Computed values

Q: What does PET-OMat-S (machine-learned potential) give for LaPdSi (I4_1md, tetragonal) (+2.25% axial strain in the [110] direction) (remark: without LO-TO splitting)?
A: The maximum zone-center phonon frequency (no LO-TO splitting) is 292 cm⁻¹.

Q: What does r²SCAN give for Fr2RbH3 (I4/mmm, tetragonal) (biaxially strained by -1% in the (100) plane) (remark: without LO-TO splitting)?
A: The maximum zone-center phonon frequency (no LO-TO splitting) is 653 cm⁻¹.

Q: What does SevenNet-0 (machine-learned potential) give for SrPd2SiSb (I4mm, tetragonal) (remark: without LO-TO splitting)?
A: The maximum zone-center phonon frequency (no LO-TO splitting) is 256 cm⁻¹.

Q: What does GFN1-xTB (tight binding) give for 3R-NbSe2 (R3m) (+1% biaxial strain in the (0001) plane) (remark: doubtful: it relaxed to a cell whose proportions differ from the given one's by over 8%; without LO-TO splitting)?
A: The maximum zone-center phonon frequency (no LO-TO splitting) is 259 cm⁻¹.

Task: estimate the MACE-MPA-0 (machine-learned potential) result for BaSiTe3 (P-1, triclinic) (remark: without LO-TO splitting).
Answer: maximum zone-center phonon frequency (no LO-TO splitting) 353 cm⁻¹

Task: estimate the GGA-PBEsol result for Ti2PtRuSi2 (Pmn2_1, orthorhombic) (remark: without LO-TO splitting).
Answer: maximum zone-center phonon frequency (no LO-TO splitting) 438 cm⁻¹

Task: estimate the GGA-PBEsol result for Li2AgBiF6 (R3) (remark: without LO-TO splitting).
Answer: maximum zone-center phonon frequency (no LO-TO splitting) 404 cm⁻¹

Q: What does HSE give for LiOsF6 (P312, trigonal) (remark: without LO-TO splitting)?
A: The maximum zone-center phonon frequency (no LO-TO splitting) is 696 cm⁻¹.

Q: What does GGA-PBEsol give for InAl2B2As5 (R3m, rhombohedral) (remark: without LO-TO splitting)?
A: The maximum zone-center phonon frequency (no LO-TO splitting) is 624 cm⁻¹.

Q: What does r²SCAN give for Ir6Zn3Al2Ga (Immm, orthorhombic) (+3.6% [001]/[010] shear strain) (remark: without LO-TO splitting)?
A: The maximum zone-center phonon frequency (no LO-TO splitting) is 352 cm⁻¹.

Task: estimate the GGA-PBEsol result for GaAl2PBi2 (P3m1, trigonal) (remark: without LO-TO splitting).
Answer: maximum zone-center phonon frequency (no LO-TO splitting) 408 cm⁻¹

Task: estimate the PET-OMat-S (machine-learned potential) result for CaLaCu4 (Imm2, orthorhombic) (remark: without LO-TO splitting).
Answer: maximum zone-center phonon frequency (no LO-TO splitting) 189 cm⁻¹

Task: estimate the MACE-MPA-0 (machine-learned potential) result for TiNiGa (P-62m, hexagonal) (biaxially strained by +1% in the (10-10) plane) (remark: without LO-TO splitting).
Answer: maximum zone-center phonon frequency (no LO-TO splitting) 238 cm⁻¹

Q: What does HSE give for V2Mn (I4/mmm, tetragonal) (remark: without LO-TO splitting)?
A: The maximum zone-center phonon frequency (no LO-TO splitting) is 401 cm⁻¹.

Q: What does HSE give for Zr2PdBi3 (P-4m2, tetragonal) (remark: without LO-TO splitting)?
A: The maximum zone-center phonon frequency (no LO-TO splitting) is 168 cm⁻¹.

Task: estimate the HISS result for SrAlGa4 (P6/mmm) (remark: without LO-TO splitting).
Answer: maximum zone-center phonon frequency (no LO-TO splitting) 199 cm⁻¹

Q: What does r²SCAN give for Ga2AlPAs2 (I-4m2) (-0.8% biaxial strain in the (001) plane) (remark: without LO-TO splitting)?
A: The maximum zone-center phonon frequency (no LO-TO splitting) is 402 cm⁻¹.

Q: What does PET-OMat-S (machine-learned potential) give for Mg2ScCu (I4/mmm) (remark: without LO-TO splitting)?
A: The maximum zone-center phonon frequency (no LO-TO splitting) is 249 cm⁻¹.

Task: estimate the GGA-PBEsol result for B2 CsAu (remark: without LO-TO splitting).
Answer: maximum zone-center phonon frequency (no LO-TO splitting) 60 cm⁻¹

Task: estimate the GGA-PBEsol result for KNa2Cu3P2 (R-3m, rhombohedral) (remark: without LO-TO splitting).
Answer: maximum zone-center phonon frequency (no LO-TO splitting) 390 cm⁻¹

Q: What does SOGGA give for CaNiN (P4_2/mmc, tetragonal) (remark: without LO-TO splitting)?
A: The maximum zone-center phonon frequency (no LO-TO splitting) is 875 cm⁻¹.

Task: estimate the HSE result for rocksalt ZnO (+1% axial strain in the [001] direction) (remark: without LO-TO splitting).
Answer: maximum zone-center phonon frequency (no LO-TO splitting) 249 cm⁻¹
When ZnO (P63mc) is measured, the highest zone-centre phonon is 552 cm⁻¹ (the silent B1 mode, at 10 K, by inelastic neutron scattering, on a single crystal).

Q: What does PET-MAD-S 1.6+D3(BJ) (machine-learned potential) give for AlAsSiSe (P3m1) (remark: without LO-TO splitting)?
A: The maximum zone-center phonon frequency (no LO-TO splitting) is 492 cm⁻¹.

Task: estimate the HSE result for ScTiP2 (R-3m) (remark: without LO-TO splitting).
Answer: maximum zone-center phonon frequency (no LO-TO splitting) 378 cm⁻¹